Ge1 I2 La2 (P-3m1, No. 164) by r2SCAN+rVV10 => net magnetization 0.0 μ_B/atom
ramsdellite-type TiO₂ by DFT (r2SCAN) => E_form -3.3 eV per atom [experiment: TiO2 (tetragonal (γ)): formation enthalpy = -3.26 eV/atom (298 K)]
Cl6 Co1 Li1 Tl2 (Fm-3m, No. 225) by r2SCAN+rVV10 => crystallographic density D_x 5.17 g/cm^3, E_compound − E_competing phases 42 meV atom⁻¹, crystal binding energy relative to isolated atoms 3.20 eV per atom
Be3 Mg1 Se4 (P-43m, No. 215) by r2SCAN+rVV10 => E_form -1.0 eV per atom
LaPt2B (P6222) by DFT (r2SCAN) => crystallographic density D_x 12.63 g/cm^3, E_compound − E_competing phases -14 meV atom⁻¹, crystal binding energy relative to isolated atoms 6.38 eV per atom, D(E_F) 0.26 per eV per atom
F12 Pd3 Rb2 (P-4, No. 81) by DFT (r2SCAN) => mean atomic volume 17 A^3/atom
Co15 Cu2 Lu2 (C2/m, No. 12) by DFT (r2SCAN) => mean atomic volume 12 A^3/atom
Gd2S3 (Pnma) by DFT (r2SCAN) => mean atomic volume 22 A^3/atom [experiment: volume = 22.06 Å³/atom (293 K, diffraction)]